At the r2SCAN level, SnAg2MgTe4 [I-4] (-2.4% uniaxial strain parallel to [100]) shows a calculated band gap of 0.67 eV.

At the PET-OMat-S (machine-learned potential) level, Cr2MnMo3V6 [Cmmm] (+2.4% strain along the [010] axis, no transverse cell relaxation) shows a lowest optical phonon at the zone centre (negative if imaginary) of 137.9 cm⁻¹.

At the MACE-MPA-0 (machine-learned potential) level, Co2Mn2YLaP4 [C222] shows a lowest optical phonon at the zone centre (negative if imaginary) of 91.61 cm⁻¹.

As measured, Ga0.2In0.8N (alloy, P63mc) has a band gap of 0.98 eV (film, 10 K, photoluminescence). At the Hartree-Fock level, ordered Ga0.2In0.8N [Imm2] shows a calculated band gap of 7.52 eV.

According to r2SCAN, ZnLa2Ca [P4/mmm] (+1.6% (100) biaxial strain) has a volume of 34.7 Å³ per atom.

According to r2SCAN, SnW [P6/mmm] has a resistivity at 300 K of 22.0 μΩ cm.

According to HSE06, Zn2Au2Cs2TeSe3 [Cm] has a mean distance from Se to its 3 nearest neighbours of 2.487 Å and a mean distance from Te to its 3 nearest neighbours of 2.664 Å.

At the r2SCAN+SOC level, InGaNSb [Pmn21] shows a density of states within about 0.2 eV of the Fermi level of 0.126 states/eV per atom.

Measurements on unstrained Cs3Bi2Br9 (trigonal layered perovskite derivative, P-3m1) find an optical gap of 2.6 eV (powder, UV-vis diffuse reflectance). At the DD-r2SCANH level, cesium bismuth bromide [P-3m1] (-1.5% (0001) biaxial strain) shows a calculated smallest direct gap of 4.362 eV.

At the HSE06 level, NaSnCl3 [Cmc21] shows a calculated smallest direct gap of 3.603 eV.

According to r2SCAN+D4, Cu2SrBaS2F2 [P4mm] (shear strain of +2.4% between the [110] and [001] directions) has a static dielectric constant of 12.5.

According to r2SCAN, Gd3C [Immm] has a net magnetic moment of 5.96 μB per atom.

At the HSE06 level, PdRuAs [F-43m] shows a formation energy of -0.36 eV per atom.

According to r2SCAN, Al3PBi2 [P3m1] has a density of states within about 0.2 eV of the Fermi level of 0.025 states/eV per atom.

At the revTPSS level, NiPdBr6 [R-3] (remark: not the ground state) shows a net magnetic moment of 0.25 μB per atom.

At the HSE06 level, AuNiSn [P4/nmm] (on the lattice of CuNiSn) shows a density of states within about 0.2 eV of the Fermi level of 0.360 states/eV per atom.

At the PBEsol level, ordered Al0.5In0.5N [P-4m2] (remark: without LO-TO splitting) shows a highest zone-center phonon frequency of 627 cm⁻¹.

Experimentally, SnO2 (P42/mnm) has a thermal conductivity of 30.3 W/(m K) (ceramic, 311 K, 98% SnO2, bulk density 6.62 g/cm3), a thermal conductivity of 55 W/(m K) (rutile, in the basal plane) and a thermal conductivity of 51.4 W/(m K) (tetragonal, single crystal, along c, 298 K, laser flash). According to PBEsol, tetragonal rutile tin dioxide has a lowest optical phonon at the zone centre (negative if imaginary) of 102.7 cm⁻¹, a mean lattice thermal conductivity at 300 K of 37.15 W/(m K), a lattice thermal conductivity across the c axis at 300 K of 30.95 W/(m K), a lattice thermal conductivity along the c axis at 300 K of 49.53 W/(m K) and a mean lattice thermal conductivity at 300 K with a single isotope of each element of 39.14 W/(m K).

According to HSE06, Ag2ZnSiS2Te2 [Fmm2] has a calculated band gap of 0.67 eV.

According to HSE06, InScCO [P6_3mc] has a calculated band gap of 1.74 eV.

At the PET-OMat-S (machine-learned potential) level, Ti2NbIn [P4/mmm] shows a volume of 18.6 Å³ per atom.

At the r2SCAN level, ordered Cs0.5Li0.5I [P4/nmm] shows a volume of 42.1 Å³ per atom.

According to PBEsol, V2RbCsN4 [F-43m] (+1% uniaxial strain parallel to [110]) (remark: without LO-TO splitting) has a highest zone-center phonon frequency of 1050 cm⁻¹.

According to HLE17, LaSrAsS [R3m] has a calculated smallest direct gap of 1.213 eV.

According to DSH, PbCd3S4 [I-42m] has a calculated band gap of 2.67 eV.

According to r2SCAN, MoCrSi4C6 [P3m1] (remark: without LO-TO splitting) has a highest zone-center phonon frequency of 813 cm⁻¹.

According to PET-OMat-S (machine-learned potential), CsCl-type rhodium aluminide (-2% (111) biaxial strain) has a lowest optical phonon at the zone centre (negative if imaginary) of 254.6 cm⁻¹.

According to PBEsol, Ba4H4At3Cl [I4mm] has a mean electron effective mass of 0.51 electron masses.

According to AM05, Au2Cu3In [P-62m] has a formation energy of 0.02 eV per atom.

At the r2SCAN+D3(BJ) level, ZnN2F2 [C2/m] (under 2 GPa pressure) (remark: without LO-TO splitting) shows a highest zone-center phonon frequency of 2426 cm⁻¹.

According to rVV10, ZnAt2 [P4_2/nmc] has a volume of 39.6 Å³ per atom.

Experimentally, Ta2SrK2O7 (I4/mmm) at ambient pressure has a volume of 14.42 Å³/atom (diffraction). According to r2SCAN, layered perovskite Ta2SrK2O7 (under 3 GPa pressure) has a volume of 14.0 Å³ per atom.